As measured, BP (F-43m) has a volume of 11.77 Å³/atom (diffraction). When wurtzite boron monophosphide is calculated with GFN1-xTB (tight binding), the mean atomic volume is 12.0 Å³ per atom.